DFT results

HSEsol run on MoW3 (Immm) finished: volume = 15 Å³ per atom
PET-OMat-S (machine-learned potential) run on Ru7Pd (Im-3m, #229), at the lattice parameters of Fe7Pd finished: lowest optical phonon at the zone centre (negative if imaginary) = -274.3 cm⁻¹
PBEsol run on PtAg3 (Pm-3m, #221), uniaxially strained by +2% along [111] (remark: without LO-TO splitting) finished: highest zone-center phonon frequency = 188 cm⁻¹
PET-MAD-S 1.6 (machine-learned potential) run on Hf2RuN3 (Immm, #71) finished: formation energy = -1.2 eV per atom
GW (G₀W₀@LDA) run on fluorite-type strontium chloride (Fm-3m, #225), biaxially strained by -2.4% in the (111) plane finished: calculated smallest direct gap = 7.924 eV [experiment: unstrained SrCl2 (Fm-3m): band gap = 7.5 eV]
PBEsol run on iron diantimonide (FeSb2) (I4/mcm, #140) finished: volume = 19 Å³ per atom [experiment: FeSb2 (Pnnm): volume = 20.32 Å³/atom (diffraction)]
HSE06 run on NaLiCdO2 (C2/m, #12), biaxially strained by +0.75% in the (001) plane finished: lattice constant a = 11.66 Å, lattice constant b = 3.419 Å, lattice constant c = 6.673 Å, density = 4.403 g/cm³, mean distance to the nearest neighbour = 2.057 Å, shortest distance from Cd to its first shell of neighbours = 2.119 Å
HSE06 run on PdAg (P-6m2, #187) finished: density of states within about 0.2 eV of the Fermi level = 0.345 states/eV per atom, mean Fermi velocity = 8.110 10⁵ m/s
SevenNet-l3i5 (machine-learned potential) run on ScAlO3 (Pm-3m) finished: longitudinal speed of sound in a polycrystal = 9.463 km/s, transverse speed of sound in a polycrystal = 5.216 km/s, elastic Debye temperature = 811.2 K [experiment: ScAlO3 (perovskite, Pnma): longitudinal speed of sound = 10.08 km/s (isotropic aggregate value), transverse speed of sound = 5.72 km/s (isotropic aggregate value)]
AM05 run on ZrCo2P2 (P-3m1, #164) finished: volume = 14 Å³ per atom
HSE06 run on MgRh2PdB (P4/mmm, #123) finished: formation energy = -0.6 eV per atom
HSE06 run on β-molybdenum disilicide (P6_222, #180), biaxially strained by +1.2% in the (10-10) plane finished: volume = 13 Å³ per atom [experiment: unstrained MoSi2 (I4/mmm): volume = 13.42 Å³/atom (diffraction)]